| Crystal | Symmetry | Case | Functional | Remark | Result | experiment |
|---|---|---|---|---|---|---|
| ordered Sn<sub>0.5</sub>Ge<sub>0.5</sub> | R3m | - | DFT-PBEsol | - | lattice constant a 4.312 Å; lattice constant c 53.68 Å; density 5.514 g/cm³; mean distance to the nearest neighbour 2.604 Å; mean distance from Ge to its 4 nearest neighbours 2.593 Å | - |
| zinc-blende AlAs | F-43m | (110) surface, 14.2 Å film | DFT (LDA) | - | electron affinity 4.69 eV | AlAs (F-43m): electron affinity = 3.5 eV (300 K) |
| Ni<sub>2</sub>Pd | P-3m1 | neutral point defect Ni<sub>Pd</sub>, 27-atom cell, Pd-rich growth conditions | SevenNet-0 (machine-learned potential) | - | formation energy -0.17 eV | - |
| MgZn4S3O2 | Imm2 | - | DFT-r2SCAN | - | calculated band gap 1.34 eV | - |
| Fe3Co2Al | P4/mmm | - | EAM (force field) | - | shear modulus (Hill average) 48.52 GPa; Young's modulus (Hill average) 127.9 GPa; elastic constant C11 200.8 GPa; elastic constant C12 133.8 GPa; elastic constant C13 117.2 GPa; elastic constant C33 102.2 GPa | - |
| Fe<sub>4</sub>MnTa | P6<sub>3</sub>mc | - | revPBE | doubtful: it includes the strain energy of another functional's geometry | formation energy -0.04 eV per atom | - |
| wurtzite MgO | - | (10-10) surface, 14.3-Å-thick slab | DFT (LDA) | - | electron affinity 2.89 eV | MgO (Fm-3m): electron affinity = 0.85 eV |
| ZrHf<sub>5</sub>N<sub>6</sub> | P2/m | point defect O<sub>N</sub> (site 2 of 4), 1 out of 12 | DFT-PBEsol | - | substitution energy -0.98 eV | - |
| CaCdO<sub>2</sub> | P-4m2 | neutral point defect V<sub>Ca</sub>, 32-atom supercell, referenced to the pure elements | DFT (LDA) | doubtful: it includes the strain energy of another functional's geometry | formation energy 9.94 eV | - |
| MgZn4O5 | I4/mmm | (110) surface, 8.5 Å film | B3LYP | - | calculated band gap 3.05 eV | Mg0.2Zn0.8O (wurtzite, P63mc): band gap = 3.58 eV (film, 300 K, UV-Vis transmittance and reflectance) |
| Mg<sub>2</sub>CaSb<sub>2</sub> | P-3m1 | (0001) surface, 22.4-Å-thick slab | DFT-PBE | doubtful: it includes the strain energy of another functional's geometry | surface energy 0.60 J/m² | - |
| AlScInYN<sub>4</sub> | P2/m | - | revPBE | doubtful | hole mass (harmonic mean over directions) 0.701 m_e | - |
| ZnCdSSe | Pmc2<sub>1</sub> | - | PBEsol+D3(BJ) | doubtful: it includes the strain energy of another functional's geometry | formation energy -0.62 eV per atom | - |
| SnSi<sub>5</sub>C<sub>6</sub> | P3m1 | point defect Ga<sub>Si</sub> (site 1 of 5), 1 out of 15 | DFT-PBE | - | substitution energy 2.03 eV | - |
| Al<sub>2</sub>SrSi<sub>2</sub> | - | thin (11-20)-oriented layer, ~8 Å thick, indexed on the ordered crystal's axes | DFT-PBEsol | - | ionization potential 3.67 eV | - |
| MgTe | Fm-3m | - | PBE0@PBE | - | calculated smallest direct gap 3.650 eV | MgTe (F-43m): band gap = 3.6 eV |
| Ca2MgPdZn | Imm2 | (100) surface, 8.7 Å film | DFT-PBEsol | - | mean distance to the nearest neighbour 2.706 Å; distance between the film's outermost nuclei 6.603 Å; shortest distance between two atoms 2.509 Å | - |
| ReBaH<sub>9</sub> | P6<sub>3</sub>/mmc | - | DFT-PBE | - | volume 10.5 Å³ per atom | - |
| LuTaO4 | I41/amd | - | MACE-MPA-0 (machine-learned potential) | - | volume 14.4 Å³ per atom | LuTaO4 (P2/c): volume = 11.92 Å³/atom (diffraction) |
| WCa<sub>2</sub>SeO<sub>8</sub> | I-4 | - | DFT-PBE | - | mean electron effective mass 1.13 electron masses | - |
| Pt<sub>3</sub>S<sub>2</sub>Se<sub>4</sub> | C2/m | neutral point defect V<sub>Pt</sub> (next to 4 S and 2 Se), 27-site supercell | DFT (LDA) | - | density of states within about 0.4 eV of the Fermi level 0.368 states/eV per atom | - |
| Sn2SiGe3 | Imm2 | (100) surface, 6.3 Å film, hydrogen-capped | DFT-PBE | - | ionization potential 4.54 eV | - |
| PdNi5 | C2/m | (100) surface, 7.5 Å film | DFT-r2SCAN | - | calculated band gap 0.00 eV | - |
| MoPt2Si3 | Pmc21 | - | PBE+rVV10L | - | density of states within about 0.4 eV of the Fermi level 0.205 states/eV per atom | - |
| Hf<sub>2</sub>P<sub>2</sub>S | P-3m1 | neutral point defect V<sub>S</sub>, 30-atom supercell, referenced to the pure elements | PET-OMAD-S (machine-learned potential) | - | formation energy 2.58 eV | - |
| SiGe | Iba2 | - | DFT-PBEsol | doubtful: it includes the strain energy of another functional's geometry | formation energy 0.14 eV per atom | - |
| WMoTe4 | C2/m | sheet, 1 layer | PBE0@PBE | - | calculated smallest direct gap 2.257 eV | - |
| alpha-quartz SiO2 | P3221 | (0001) surface, 9.1 Å film | HSE06@PBE | - | electron affinity 4.12 eV | SiO2 (phase not stated): electron affinity = 0.9 eV |
| CdTe | - | (110) surface, 11.7-Å-thick slab | revPBE | - | electron affinity 3.80 eV | CdTe (cubic, F-43m): electron affinity = 4.28 eV |
| ordered Zr<sub>0.4</sub>Ti<sub>0.6</sub>N | C2/m | neutral point defect Ti<sub>Zr</sub>, 30-site supercell | DFT-r2SCAN | - | density of states within about 0.4 eV of the Fermi level 0.408 states/eV per atom | - |
| cubic TiS2 | Fd-3m | (001) surface, 12.0 Å film | DFT-r2SCAN | doubtful: the gap is so narrow that the bands may be crossed or inverted | calculated smallest direct gap 0.041 eV | - |
| MoSeTe | P-3m1 | - | HSE06@PBE | - | calculated band gap 0.90 eV | - |